RbNaZn$_{3}$O$_{4}$ (Cm); r²SCAN; static dielectric constant used in the polaron calculation: 9.6
LaAcO3 (P3m1); r²SCAN; high-frequency dielectric constant: 4.31; lowest optical phonon frequency ω$_{opt}$(Γ): 90 cm⁻¹; ω$_{max}$(Γ) with LO–TO splitting: 536 cm⁻¹
Na$_{2}$PdH$_{2}$ (I4/mmm); phonons alone in r²SCAN, at 300 K; electron MFP at room temperature from r²SCAN: 28.7 nm
CsRaSb (Pnma); r²SCAN+rVV10; shear modulus μ: 7.1 GPa; Young's modulus: 18.7 GPa
NaB$_{3}$O$_{5}$ (Cm); r²SCAN+rVV10; ΔE$_{f}$: -2.55 eV per atom [experiment: Na2B6O10 (phase not stated): formation enthalpy = -4580.6 kJ/mol]
PtAg (P6$_{3}$/mmc); r²SCAN; calculated density: 15.68 g/cm3; ΔE vs. competing phases: 7 meV per atom; cohesion energy: 4.35 eV per atom; density of states at the Fermi energy: 0.39 per eV per atom
BAsO$_{3}$ (P2$_{1}$3); r²SCAN; cell volume per atom: 22.4 Å3/atom
CsInSBr2 (P21/c); r²SCAN+rVV10; cell volume per atom: 36.1 Å3/atom
TlCl (Cmcm); optB86b-vdW; net magnetization: 0.00 μB/atom
MoS$_{2}$ (P6$_{3}$/mmc); LDA; net magnetization: 0.00 μB/atom
Nb2O5 (Pbam); r²SCAN; net magnetization: 0.00 μB/atom
Sr$_{3}$O(O$_{2}$)$_{2}$ (Imm2); r²SCAN; net magnetization: 0.00 μB/atom
K2O (Fm-3m); HSE06+D3; ΔE$_{f}$: -1.18 eV per atom [experiment: formation enthalpy = -86.4 kcal/mol, or -1.25 eV/atom (anti-fluorite, 298 K)]
Li$_{2}$Dy$_{3}$O(BO$_{3}$)$_{3}$ (P1); r²SCAN (remark: 4f levels left out); calculated bandgap: 4.52 eV
Sc$_{2}$Ti$_{3}$CN$_{4}$ (R-3m); r²SCAN; calculated density: 4.81 g/cm3; cohesion energy: 6.56 eV per atom; density of states at the Fermi energy: 0.355 per eV per atom
ScZrI4 (Cm); r²SCAN+rVV10; ΔE$_{f}$: -1.16 eV per atom
CaMgPb$_{4}$H$_{2}$ (P4mm); r²SCAN; cell volume per atom: 22.5 Å3/atom
Ca4BiO(BO3)3 (Cm); r²SCAN; net magnetization: 0.00 μB/atom
Dion–Jacobson CsBa$_{2}$Nb$_{3}$O$_{10}$; r²SCAN; ΔE vs. competing phases: -9 meV per atom
Al2O2(O2) (C2/m); HSE (remark: without LO-TO splitting); highest Γ-point phonon frequency: 1099 cm⁻¹
CaCN$_{2}$ (R-3m); rev-vdW-DF2; cell volume per atom: 14.4 Å3/atom [experiment: volume = 14.54 Å³/atom (diffraction)]
VRh (Cmmm); phonons alone in PBEsol, at 300 K; electron mean free path at room temperature: 6.7 nm
AgAl$_{2}$AsSe$_{2}$ (I-4m2); HSE; calculated minimum direct energy gap: 1.89 eV
PO$_{2}$ (Pnma); HSE; ΔE$_{f}$: -1.91 eV per atom